Computed values

Calculations on Sb2Si3S9 (space group P6_3/m) with PET-MAD-S 1.6 (machine-learned potential) yield a volume per atom of 27.0 A^3/atom. Calculations on a Va_Se^× center (site 4 of 5) in TaSn4Se10 (space group P-3m1) (45-atom simulation cell) with HISS (remark: doubtful: the cells may differ in a second way, such as a distortion that only some of them made, so their differences needn't come from the stated change) yield a density of electronic states g(E) within roughly 0.4 eV on either side of the Fermi level of 0.040 states/eV per atom. With DFT-HSE06, we obtain for the (010) facet of FrSeO2F (space group P2_1/m) (thickness t = 9.9 Å) an average nearest-neighbor distance ⟨dNN⟩ of 1.966 Å, a film thickness (nucleus to nucleus) of 8.915 Å and a min. internuclear distance of 1.620 Å. With mBEEF, we obtain for a Pb_Al center in Cr3Al (space group Pm-3n) (site fraction 1/8) a density of electronic states g(E) within roughly 0.4 eV on either side of the Fermi level of 0.692 states/eV per atom. With vdW-DF3-opt2, we obtain for the (001) facet of Ba8CuGa2 (space group C2/m) (thickness t = 15.0 Å) a WF of 2.48 eV. Calculations on a Va_Te^× center (site 1 of 4) in In4GaTe4Se (space group Imm2) (30-atom simulation cell, with respect to the elemental phases) with mBEEF (remark: doubtful: it includes the strain energy of another functional's geometry) yield a formation energy E_f of 1.27 eV. With DFT-r2SCAN, we obtain for a Mg_Zn^× center (site 5 of 5) in MgZn5S2Se4 (space group Cm) (24-atom simulation cell, with respect to the elemental phases) a formation energy E_f of -1.14 eV. Calculations on a Va_Y^× center (site 1 of 2) in CaY3Si8 (space group P-4m2) (24-atom simulation cell) with DFT-HSE06 yield a density of electronic states g(E) within roughly 0.4 eV on either side of the Fermi level of 0.261 states/eV per atom. Experimentally, AgInTe2 (I-42d) has a formation enthalpy of -115 kJ/mol (at 298 K, by electromotive force measurements). Calculations on chalcopyrite AgInTe2 with DFT-PBEsol yield a ΔHf of -0.22 eV atom⁻¹. With DFT-r2SCAN, we obtain for the (110) facet of PtAu4Cu5 (space group P4/mmm) (thickness t = 7.9 Å) an E_surf of 1.47 J/m². As measured, ScNbO4 (P2/c) has an optical gap of 4.8 eV (from a fit with excitons, not a Tauc plot, at room temperature, by diffuse reflectance, on a powder). Calculations on a Si_O center (next to 2 Nb and 1 Sc) in wolframite-type ScNbO4 (6.25% Si doping) with DFT-HSE06 yield a calculated largest energy gap near the Fermi level of 2.692 eV and a calculated gap between the highest occupied and lowest unoccupied levels of 1.648 eV. Calculations on a two-dimensional crystal of SnPtS2Se2 (space group Cm) (2 monolayers) with r2SCAN+D3(BJ)-ATM+SOC (remark: doubtful) yield an ionization potential of 5.35 eV. Calculations on Rb2SrZn2Se2S2 (space group Cm) with revTPSS (remark: doubtful: it includes the strain energy of another functional's geometry) yield a Rb2SrZn2S4–Rb2SrZn2Se4 mixing energy (C2/m endmembers as reference) of 4.034 meV atom⁻¹. Calculations on HfZr2AuN (space group P4/mmm) with DFT-HSE06 yield a volume per atom of 17.3 A^3/atom. Calculations on Rh2ZnGe (space group Fm-3m) with DFT (LDA) yield a density of electronic states g(E) within roughly 0.4 eV on either side of the Fermi level of 0.491 states/eV per atom. With DFT-r2SCAN, we obtain for a Ta_Nb center in NbRh2Pt (space group P4/mmm) (site fraction 1/8) an a-axis length of 3.930 Å, a cell length c of 3.836 Å, a mean dopant-site bond length (CN = 12) of 2.755 Å and a ΔV_atom/V_atom of -0.029 %.